Compound & Symmetry & Case & Theory & Remark & Result & expt. \\
\hline
Ca$_5$Sb$_2$OTe & P4/mmm, tetragonal & - & DFT-r2SCAN & - & density 3.966 g/cm³; mean distance to the nearest neighbour 2.791 Å; lattice constant a 4.656 Å; lattice constant c 11.34 Å; mean distance from the Ca site to its first shell of neighbours 2.897 Å & - \\
Hf3TaAl2C2 & P3m1 & - & r2SCAN+SOC & - & energy of formation -0.76 eV per atom & - \\
GaBAs$_2$ & R3m, rhombohedral & under 2.5 GPa pressure & MACE-MPA-0 (machine-learned potential) & - & lowest optical phonon at the zone centre (negative if imaginary) 84.66 cm⁻¹ & - \\
AgPbSeF & P4/nmm, tetragonal & -0.5% (001) biaxial strain & DFT-PBEsol & - & static permittivity 62.2 & - \\
Li$_2$TlSbO$_4$ & I$\bar{4}$2m, tetragonal & - & GAM & - & mean electron mass 0.95 electron masses & - \\
TiNb$_2$B$_6$ & R$\bar{3}$m, rhombohedral & - & PET-OMAD-S (machine-learned potential) & - & shear modulus (Hill average) 206.8 GPa; Young's modulus (Hill average) 480.5 GPa; elastic constant C11 552.9 GPa; elastic constant C12 66.71 GPa; elastic constant C13 139.2 GPa; elastic constant C33 355.1 GPa & - \\
HfNbN$_2$ & P$\bar{3}$m1, trigonal & 2/2 SL & rVV10 & - & volume 11.6 Å³ per atom & - \\
Hf$_3$SnO$_8$ & P$\bar{4}$3m, cubic & - & PET-OMAD-S (machine-learned potential) & - & volume 10.9 Å³ per atom & - \\
Ta$_7$In & Fm$\bar{3}$m, cubic & - & DFT-PBEsol & - & energy of formation 0.18 eV per atom & - \\
CaAu$_5$Zn & I$\bar{4}$m2, tetragonal & - & DFT-PBEsol & - & energy of formation -0.42 eV per atom & - \\
Zn$_2$Al$_3$InO$_8$ & R$\bar{3}$m, rhombohedral & - & SevenNet-0 (machine-learned potential) & - & energy of formation -2.33 eV per atom & - \\
Rb$_2$Cs$_2$OBr$_2$ & I4/mmm, tetragonal & - & DFT-r2SCAN & - & energy of formation -1.64 eV per atom & - \\
GaSnSe$_3$ & P$\bar{3}$1m, trigonal & - & r2SCAN+rVV10 & - & computed smallest direct gap 0.700 eV & - \\
Sc$_3$TaO$_7$ & C222$_1$, orthorhombic & - & DFT-r2SCAN & - & volume 11.6 Å³ per atom & - \\
KNa$_2$SbO$_4$ & I$\bar{4}$2m, tetragonal & - & HLE17 & - & mean electron mass 0.71 electron masses & - \\
HgSe (mercuric selenide) & P3$_2$21, trigonal & under uniaxial strain of -1.5% in the [1$\bar{1}$00] direction & DFT (LDA) & - & energy relative to the unstrained cell 0.834 meV/atom; uniaxial stress, positive in tension -0.628 GPa & - \\
SrZnCdF$_6$ & P312, trigonal & +2% (0001) biaxial strain & MN15 & - & volume 15.3 Å³ per atom & - \\
Rb2PtF4Cl2 & I4/mmm & - & DFT (LDA) & - & energy of formation -2.03 eV per atom & - \\
BaCa$_2$Zn$_2$ & Cmmm, orthorhombic & - & MACE-MPA-0 (machine-learned potential) & doubtful: it relaxed to a cell whose proportions differ from the given one's by over 8% & shear modulus (Hill average) 10.40 GPa; Young's modulus (Hill average) 26.41 GPa; Poisson's ratio (Hill average) 0.270; longitudinal speed of sound in a polycrystal 3.069 km/s; transverse speed of sound in a polycrystal 1.723 km/s; elastic Debye temperature 177.9 K & - \\
ZrTiLiIn & P4mm, tetragonal & - & DFT-HSE06 & doubtful & mean Fermi velocity 3.086 10⁵ m/s & - \\
Y$_2$HfIn$_3$ & P4/mmm, tetragonal & - & PET-OMAD-S (machine-learned potential) & - & energy of formation -0.42 eV per atom & - \\
CuAl2-type AgIn$_2$ & - & - & PET-OMAD-S (machine-learned potential) & - & volume 21.7 Å³ per atom & volume 22.17 Å³/atom (diffraction) \\
BeZnSi$_2$As$_4$ & I$\bar{4}$2m, tetragonal & - & DFT (LDA) & - & hole mass (harmonic mean over directions) 0.173 m_e & - \\
ordered In$_{0.75}$Al$_{0.25}$P & Pmm2, orthorhombic & - & DFT-r2SCAN & - & volume 24.3 Å³ per atom & - \\
Ag2B2Te3Se & C2 & - & DFT-PBEsol & - & hole mass (harmonic mean over directions) 0.189 m_e; shear modulus (Hill average) 23.53 GPa; Young's modulus (Hill average) 62.64 GPa; highest zone-centre vibration of the computed cell 556.4 cm⁻¹; Poisson's ratio (Hill average) 0.331; longitudinal speed of sound in a polycrystal 3.758 km/s & - \\
LaRh2Zn3 & P6/mmm & +1% uniaxial strain along [1-100] & DFT-PBEsol & without LO-TO splitting & top optical phonon 248 cm⁻¹ & - \\
Ba2Pd2TeSe & C2/m & - & optB88-vdW & doubtful: it includes the strain energy of another functional's geometry & energy of mixing from BaPdTe and BaPdSe in the P63/mmc structure 7.995 meV/atom & - \\
CdO & Fm-3m & - & DFT-r2SCAN & doubtful: the gap is so narrow that the bands may be crossed or inverted & computed band gap 0.12 eV & optical gap 2.1 eV (mostly optical values, may exceed electronic gap) \\
RhAl (rhodium aluminide) & P4/mmm, tetragonal & constrained to the AgAl lattice & DFT-r2SCAN & - & computed band gap 0.00 eV & - \\
B11 TiAu & P4/nmm, tetragonal & under uniaxial strain of +0.8% in the [001] direction & HISS & - & volume 16.6 Å³ per atom & unstrained TiAu (Pm-3m): volume 17.23 Å³/atom (diffraction) \\
BaSrScNbO$_6$ & Cm, monoclinic & -0.5% (001) biaxial strain & DFT-r2SCAN & without LO-TO splitting & top optical phonon 816 cm⁻¹ & - \\
Mg$_2$ScPd$_2$ & C2/m, monoclinic & - & DFT-PBEsol & - & lowest optical phonon at the zone centre (negative if imaginary) 84.61 cm⁻¹ & - \\